First-principles data

With MS2, we obtain for SnHfSi2O8 in I-4m2, tetragonal a hole mass (harmonic mean over directions) of 2.286 m_e.
With GGA-PBEsol, we obtain for GeSn2N4 in Pm, monoclinic a volume of 14.8 Å³ per atom.
Calculations on HfZr3O8 in I-42m (+1% uniaxial strain along [001]) with GGA-PBE yield an electron effective mass of 0.87 electron masses.
Calculations on TiIn2MnO6 in P-6m2, hexagonal with revPBE yield a magnetic moment of 0.40 μB per atom.
With LAK, we obtain for HfGeSi2O8 in P1 (remark: doubtful: it includes the strain energy of another functional's geometry) a formation energy of -2.82 eV per atom.
Calculations on B2 AuCd in Pm-3m (+2.4% biaxial strain in the (001) plane) with r2SCAN meta-GGA yield a volume of 19.0 Å³ per atom. Measurements on unstrained AuCd (Pm-3m) find a volume of 18.30 Å³/atom (diffraction).
With rSCAN, we obtain for SnGe2Se3 in P-3m1, trigonal (remark: doubtful: it includes the strain energy of another functional's geometry) a formation energy of -0.21 eV per atom.
Calculations on Ti2NBr in Pmm2, orthorhombic (-0.75% biaxial strain in the (001) plane) with rev-vdW-DF2 yield a density of states within about 0.2 eV of the Fermi level of 0.599 states/eV per atom and a mean Fermi velocity of 2.244 10⁵ m/s.
With HSE06@PBE, we obtain for ordered MgGe0.5Si0.5O3 in R3, rhombohedral (-1% biaxial strain in the (0001) plane) a calculated smallest direct gap of 6.819 eV.
Calculations on cubic perovskite calcium titanium trioxide (at 4 GPa) with r2SCAN meta-GGA yield a volume of 11.3 Å³ per atom. In the lab, CaTiO3 (Pnma) at ambient pressure shows a volume of 11.17 Å³/atom (298 K, diffraction).
With GGA-PBE, we obtain for PbAlIn2Sr2 in P3m1, trigonal (+1.2% uniaxial strain along [1-100]) a density of states within about 0.2 eV of the Fermi level of 0.539 states/eV per atom, an energy relative to the unstrained cell of 0.190 meV/atom and a uniaxial stress, positive in tension of 0.368 GPa.
Calculations on CdAu2Ru2Ge in P-6m2, hexagonal with MACE-MPA-0 (machine-learned potential) yield an elastic constant C44 of 15.97 GPa, a Poisson's ratio (Hill average) of 0.403, a longitudinal speed of sound in a polycrystal of 3.888 km/s, a transverse speed of sound in a polycrystal of 1.569 km/s and an elastic Debye temperature of 208.3 K.
With GGA-PBEsol, we obtain for TaSiC2 in P63mc, hexagonal (+4.5% uniaxial strain along [1-100], other dimensions held) a density of states within about 0.2 eV of the Fermi level of 0.363 states/eV per atom.
With CHGNet 0.3.0 (machine-learned potential), we obtain for Al3Ni2Pt in Fmm2, orthorhombic (+2.4% uniaxial strain along [100]) a volume of 13.8 Å³ per atom.
Calculations on InPb2 in I4/mmm, tetragonal with GGA-PBEsol yield a density of states within about 0.2 eV of the Fermi level of 0.537 states/eV per atom and a mean Fermi velocity of 11.93 10⁵ m/s.
With r2SCAN meta-GGA, we obtain for Cr2ZrN3 in I4/mmm, tetragonal (remark: not the ground state) a volume of 10.2 Å³ per atom.
With GGA-PBE, we obtain for L10 PdFe in P4/mmm (no spin) (remark: doubtful: it includes the strain energy of another functional's geometry) an energy relative to the ferromagnetic start of 869.7 meV per Fe atom.
Calculations on NiAg2Al3 in P4/mmm (+1.5% biaxial strain in the (001) plane) with RPBE yield a density of states within about 0.2 eV of the Fermi level of 0.247 states/eV per atom.
Calculations on NiAgPI in R3m, rhombohedral with PET-OMat-S (machine-learned potential) yield a bulk modulus of 60 GPa.
Calculations on InF3 in Pm-3m (-2% biaxial strain in the (110) plane) with GGA-PBE yield a density of 3.954 g/cm³, a mean distance to the nearest neighbour of 2.075 Å, a shortest distance from In to its first shell of neighbours of 2.055 Å, a longest distance from In to its first shell of neighbours of 2.096 Å and a strain normal to the (110) plane of 1.915 %. In experiments on unstrained InF3 (hexagonal, R-3c), the density is 4.39 g/cm³ (298 K).
With PBEsol+D3, we obtain for ZnMgGeO4 in I212121, orthorhombic (+1.2% uniaxial strain along [010]) a calculated band gap of 2.37 eV.
With GGA-PBEsol, we obtain for VZr3O8 in Pm-3m, cubic (at 2 GPa) a calculated band gap of 0.00 eV.
With GGA-PBE, we obtain for AuCo2 in I4/mmm, tetragonal an elastic constant C12 of 113.7 GPa, an elastic constant C13 of 146.8 GPa, an elastic constant C33 of 197.7 GPa, an elastic constant C44 of 81.23 GPa, a largest spin moment on one atom of 1.771 μB and a Poisson's ratio (Hill average) of 0.343.
Calculations on ordered Mg0.75Hg0.25Se0.25S0.25Te0.5 in P3m1, trigonal with GGA-PBEsol yield a density of 4.580 g/cm³, a mean distance to the nearest neighbour of 2.600 Å, a lattice constant a of 4.365 Å, a lattice constant c of 14.06 Å and a mean distance from the Mg site to its 4 nearest neighbours of 2.648 Å.